Experiment gives Hf3N4 (I-43d) a band gap of 1.8 eV (at an unstated temperature, by x-ray absorption and emission). When rhombohedral hafnium(IV) nitride (Hf3N4) in R-3m, No. 166 is calculated with HISS, the theoretical Eg (direct) is 3.106 eV.

We ran MS1 on thortveitite-type scandium pyrogermanate ((100)-plane biaxial strain: -0.75%) and found that its theoretical Eg (direct) is 5.024 eV.